formula  space group  method  bulk modulus [GPa]  experiment
layered lithium iron dioxide  -  r2SCAN+U  131  LiFeO2 (disordered rock salt, Fm-3m): bulk modulus = 152.8 GPa (300 K, synchrotron powder XRD)
orthorhombic BaEuMg2Ag2  Pmn21, orthorhombic  PBE  30  -